DFT results

At the GGA-PBEsol level, Cr6NiPt (Pm-3) shows a cell volume per atom of 12 Å3/atom. At the HSE level, tetragonal Br6 Cd1 Cs2 Pd1 (I4/mmm) shows a cell volume per atom of 36 Å3/atom. At the r²SCAN level, A15 trimolybdenum silicide (Pm-3n) shows a cell volume per atom of 15 Å3/atom. In the lab, it shows a volume of 14.64 Å³/atom (diffraction). According to r²SCAN, Ti2Au2Al3Ga (Fmmm) has a cell volume per atom of 16 Å3/atom. At the EAM (force field) level, hexagonal Co3 Fe1 (P6_3/mmc) shows a cell volume per atom of 11 Å3/atom. At the GGA-PBEsol level, tetragonal La1 Mg2 Si2 (P4/mmm) shows a cell volume per atom of 21 Å3/atom. According to r²SCAN, chalcopyrite cadmium germanium arsenide (I-42d) (1 GPa) has a cell volume per atom of 25 Å3/atom. At the GGA-PBEsol level, hexagonal Ga2 Hf6 Rh1 (P-62m) shows a cell volume per atom of 19 Å3/atom.